Crystal & Symmetry & Case & Functional & Remark & Result & measured \\
\hline
La2ScFeO6 & Pm & - & PET-OMat-S (machine-learned potential) & - & B_0 88 GPa & - \\
HfVSe2Te2 & - & sheet & PBEsol & - & near-Fermi-level density of states (DOS, window half-width ≈ 0.2 eV) 0.536 states/eV per atom; electron spin polarization in an energy window around E_F 70.28 %; maximum spin magnetic moment on a single atom 1.447 μB & - \\
Ta2Br & #12 & on the lattice of Ta2Cl & PW91 & - & near-Fermi-level density of states (DOS, window half-width ≈ 0.2 eV) 0.652 states/eV per atom; ⟨v_F⟩ 4.266 10⁵ m/s & - \\
K3SI & #146 & - & PET-MAD-S 1.6 (machine-learned potential) & without LO-TO splitting & highest phonon wavenumber at q = 0 (without LO–TO splitting) 221 cm-1 & - \\
TiRu3O8 & #10 & - & r2SCAN & doubtful: it includes the strain energy of another functional's geometry & heat of formation -1.67 eV atom⁻¹ & - \\
TlCl & Fm-3m & - & PBEsol+SOC & - & arithmetic mean of the Voigt and Reuss shear moduli 7.55 GPa; aggregate Young's modulus Y (VRH) 20.48 GPa; elastic stiffness constant C11 51.52 GPa; elastic stiffness constant C12 9.83 GPa; elastic stiffness constant C44 3.20 GPa & TlCl (Pm-3m): shear modulus = 9.3 GPa, Young's modulus = 25 GPa \\
Mg2Hg3Te5 & #44 & +1.5% shear strain between [100] and [010] & LDA & - & electron effective mass 0.03 m_e & - \\
NbW3Se6Te2 & #6 & -1.6% uniaxial strain along [010] & optB88-vdW & doubtful & near-Fermi-level density of states (DOS, window half-width ≈ 0.4 eV) 0.284 states/eV per atom & - \\
ZrTiN2 & #65 & +0.5% biaxial strain in the (010) plane & PET-MAD-S 1.6 (machine-learned potential) & - & V/N 11.0 A^3/atom & - \\
Lu2ScIn9 & P-3m1 & -2.4% biaxial strain in the (11-20) plane, other dimensions held & PBE & - & mean nearest-neighbour (NN) spacing 3.161 Å; shortest In–X distance (X in the first shell) 3.149 Å; longest In–X distance (X = first-shell neighbor) 3.262 Å & - \\
tetragonal LaC2 & I4/mmm & - & PET-OMAD-S (machine-learned potential) & - & V/N 16.6 A^3/atom & volume = 16.95 Å³/atom (diffraction) \\
Sr3WO6 & R-3 & on the lattice of Ca3WO6 & PBEsol & - & theoretical smallest valence-to-conduction band gap at the same k-point 3.502 eV & - \\
LiPbGe & #194 & - & PBEsol & doubtful: the cell is unstable against strain in DFT & elastic stiffness constant C11 52.01 GPa; elastic stiffness constant C12 82.20 GPa; elastic stiffness constant C13 9.75 GPa; elastic stiffness constant C33 89.34 GPa; elastic stiffness constant C44 7.07 GPa & - \\
Cd2BeS2Se & #156 & - & PBE & - & B_0 56 GPa & - \\
RuNiSi2 & #123 & - & PBEsol & - & elastic Debye temperature θ_D 479.6 K & - \\
HfVO4 & #65 & +1.6% uniaxial strain along [100] & PBE+U & - & theoretical E_g 1.69 eV & - \\
Ga2PAs & #115 & -0.5% biaxial strain in the (100) plane & HSE06@PBE & - & theoretical smallest valence-to-conduction band gap at the same k-point 2.003 eV & GaP0.5As0.5 (alloy, F-43m): smallest direct gap = 2.04 eV (polycrystal, 1e+17 carriers per cm³, 300 K, electroreflectance) \\
Pt4GeSi3 & #160 & - & revPBE & doubtful: it includes the strain energy of another functional's geometry & heat of formation -0.46 eV atom⁻¹ & - \\
Pt2Pd2GeSi3 & #6 & - & PBE & - & heat of formation -0.56 eV atom⁻¹ & - \\
MnFeCo2Ni4 & #25 & - & PET-OMat-S (machine-learned potential) & - & arithmetic mean of the Voigt and Reuss shear moduli 85.99 GPa; aggregate Young's modulus Y (VRH) 221.8 GPa; ν_VRH 0.289; polycrystalline longitudinal sound velocity 5.790 km s⁻¹; isotropic aggregate V_S 3.152 km s⁻¹; elastic Debye temperature θ_D 469.1 K & - \\
AgAu4Pd & #187 & at 12 GPa & PBEsol & - & relative volume variation -6.101 % & - \\
Pb2STe & R-3m & - & B3LYP & - & theoretical E_g 1.35 eV & - \\
L12 LuGa3 & - & - & PBE & - & near-Fermi-level density of states (DOS, window half-width ≈ 0.2 eV) 0.377 states/eV per atom; ⟨v_F⟩ 8.120 10⁵ m/s; arithmetic mean of the Voigt and Reuss shear moduli 36.14 GPa; aggregate Young's modulus Y (VRH) 91.97 GPa; elastic stiffness constant C11 114.8 GPa; elastic stiffness constant C12 43.72 GPa & - \\
HgZn4Se4Te & Imm2 & +2.4% biaxial strain in the (001) plane & Stillinger-Weber (force field) & - & V/N 25.5 A^3/atom & - \\